Within PBE, the v_O⁰ defect (site 1 of 4) in CaGa₄O₇ (space group C2/c) (24-atom supercell) is found to have a largest shift of a host atom of 0.334 Å.

Within PBEsol, Br₃Cl₃Cu₂KRb (space group Cm) (remark: doubtful: the cell and its end members may not have kept one structure) is found to have an energy of mixing from Rb2Cu2Cl3Br3 and K2Cu2Cl3Br3 in the Cm structure of -1.094 meV/atom.

Within SCAN, CdMg₃S₃Se₃Zn₂ (space group Cm) is found to have a calculated band gap of 2.1 eV.

Within r2SCAN, calcite-type BO₃Sc is found to have a lattice constant a of 4.775 Å and a lattice constant c of 15.32 Å. Experiment gives it a = 4.748, c = 15.262 Å (diffraction).

A (010) slab of CMoW (space group Pna2₁) (12.2 Å thick film) was studied in r2SCAN, where its calculated band gap equals 0.0 eV.

Ag₂CdCu₂Zn (space group Imm2) was studied in PBE (remark: doubtful: it includes the strain energy of another functional's geometry), where its energy of mixing from AgCuCd and AgCuZn in the Imma structure equals 0.606 meV/atom.

O₄RuW (space group Cmmm) was studied in r2SCAN, where its energy of formation equals -1.7 eV/atom.

C₈Si₇Sn (space group Cm) was studied in PET-OMat-S (machine-learned potential), where its energy of formation equals -0.1 eV/atom.

Within PBEsol, GeTiO4 (space group Pmmm) is found to have a volume of 10 Å³/atom.

Within RPBE, the (11-20) surface of HgZnSSe (space group P3m1) (6.1 Å film) is found to have an ionization energy of 5.8 eV.

Within PET-OMat-S (machine-learned potential), a 2D form of BiSbTe₃ (space group R3m) (thickness 1 layer) (remark: doubtful: it includes the strain energy of another functional's geometry) is found to have an energy of formation of -0.2 eV/atom.

The (11-20) surface of PtNiAl3 (space group P3m1) (6.2 Å film) was studied in r2SCAN+rVV10 (remark: doubtful: it includes the strain energy of another functional's geometry), where its surface energy equals 1.9 J/m2.

HfN₄Zr₂ (space group Imma) was studied in PET-MAD-S 1.6 (machine-learned potential), where its shear modulus (Hill average) equals 99.24 GPa, its Young's modulus (Hill average) equals 259.0 GPa, its highest zone-centre vibration of the computed cell equals 808.0 cm⁻¹, its energy of mixing from Hf3N4 and Zr3N4 in the Fd-3m structure equals -7.338 meV/atom, its Poisson's ratio (Hill average) equals 0.305 and its longitudinal speed of sound in a polycrystal equals 6.912 km/s.

Within MACE-MPA-0 (machine-learned potential), Sc8AlInN10 (space group P4/m) is found to have a volume of 11 Å³/atom.

A (001) slab of GeRu₂Si (space group P2₁) (9.7 Å thick film) was studied in r2SCAN, where its work function equals 4.6 eV.

A neutral S-on-Mo antisite (next to 6 Se) in MoSeS (space group P-3m1) (36-atom cell, from the pure elements) was studied in MACE-MPA-0+D3(BJ) (machine-learned potential), where its defect formation energy equals 4.1 eV.